{"compound": "V10FeCo", "space_group": "I4/mmm, #139", "system": "lattice parameters set to Nb10FeCo values", "method": "PBEsol", "remark": "doubtful", "net moment [μB/atom]": 0.02}
{"compound": "Cd5CuO6", "space_group": "P31m, #157", "method": "HSE06", "largest spin moment on one atom [μB]": 0.774}
{"compound": "NaAs3O4I2", "space_group": "Amm2, #38", "method": "r2SCAN+D3(BJ)", "theoretical smallest direct gap [eV]": 1.274}
{"compound": "PdPbI6", "space_group": "R-3m, #166", "method": "LAK", "volume [Å³/atom]": 44.3}
{"compound": "MgIrLi2", "space_group": "I4/mmm, #139", "method": "optB86b-vdW", "energy of formation [eV/atom]": -0.10}
{"compound": "C18H10Cl2O2S2", "space_group": "P-1, #2", "system": "-3.6% axial strain in the [100] direction", "experimental value": "unstrained C18H10Cl2O2S2 (P-1): volume 11.20 Å³/atom (130 K, diffraction)", "method": "r2SCAN+D3(BJ)", "volume [Å³/atom]": 10.8}
{"compound": "Ga4AlAs5", "space_group": "I-4, #82", "method": "r²SCAN", "hole mass (harmonic mean over directions) [m_e]": 0.152}
{"compound": "Mg2GdAu", "space_group": "I4/mmm", "method": "PBEsol+SOC", "theoretical band gap [eV]": 0.00}
{"compound": "TaMoN2", "space_group": "Pmm2, #25", "system": "Pmm2 chemical order, 17% hetero-pairs", "method": "r²SCAN", "density of states within about 0.4 eV of the Fermi level [states/eV per atom]": 0.347}
{"compound": "MgSn5O6", "space_group": "P4mm, #99", "system": "(001) biaxial strain, ε = -2%", "method": "r2SCAN+D3(BJ)", "lattice constant a [Å]": 3.743, "lattice constant c [Å]": 14.48, "density [g/cm³]": 5.843, "mean distance to the nearest neighbour [Å]": 2.133, "shortest distance from Mg to its first shell of neighbours [Å]": 1.941, "longest distance from Mg to its first shell of neighbours [Å]": 1.941}
{"compound": "Ca2MgGeN", "space_group": "P4/mmm, #123", "method": "HSE06", "theoretical band gap [eV]": 0.00}
{"compound": "PtBr2", "space_group": "Pa-3, #205", "method": "r²SCAN", "density of states within about 0.4 eV of the Fermi level [states/eV per atom]": 0.508}
{"compound": "Sn2H2Cl4", "space_group": "P21/c", "method": "LDA", "remark": "doubtful: it relaxed to a cell whose proportions differ from the given one's by over 8%", "mean electron mass [m_e]": 0.94}
{"compound": "Sr3ScPt4", "space_group": "P4/mmm, #123", "method": "PBEsol", "remark": "doubtful", "density of states within about 0.2 eV of the Fermi level [states/eV per atom]": 0.425}
{"compound": "MgPd2O3", "space_group": "C2/m, #12", "method": "PBEsol", "theoretical band gap [eV]": 0.00}
{"compound": "CH3PbNO", "space_group": "Pnma, #62", "method": "PBEsol", "theoretical smallest direct gap [eV]": 3.850}
{"compound": "Mg2Sc2Co", "space_group": "I4/mmm, #139", "method": "PBEsol+DMFT", "largest lasting moment of a d shell in the paramagnet [μB]": 0.411, "largest instantaneous moment of a d shell [μB]": 1.450, "mass enhancement of the quasiparticles": 1.349}
{"compound": "Hf2ZrO", "space_group": "Cc, #9", "system": "(001) biaxial strain, ε = -0.5%", "method": "HSE06", "volume [Å³/atom]": 17.3}
{"compound": "Ag3HfCl7", "space_group": "Cm, #8", "method": "M06", "theoretical smallest direct gap [eV]": 4.885}
{"compound": "Sc2Al3SiGe", "space_group": "P-1, #2", "system": "P-1 chemical order, 100% hetero-pairs", "method": "HSE06", "remark": "doubtful: it includes the strain energy of another functional's geometry", "energy of formation [eV/atom]": -0.54}
{"compound": "Ta2Pd3Pt3", "space_group": "Pmmm", "method": "SevenNet-0 (machine-learned potential)", "lowest optical phonon at the zone centre (negative if imaginary) [cm⁻¹]": 59.46}
{"compound": "La2Ir4GaGe3", "space_group": "P-4m2, #115", "method": "HSE06", "energy of formation [eV/atom]": -0.93}
{"compound": "Mn2Au10AlIn", "space_group": "I4/mmm, #139", "system": "ISPIN = 1", "method": "PBEsol", "volume [Å³/atom]": 17.6}
{"compound": "K4CdCl6", "space_group": "R-3c, #167", "system": "(0001) biaxial strain, ε = -1.5%", "method": "evGW0@r2SCAN", "theoretical smallest direct gap [eV]": 7.319}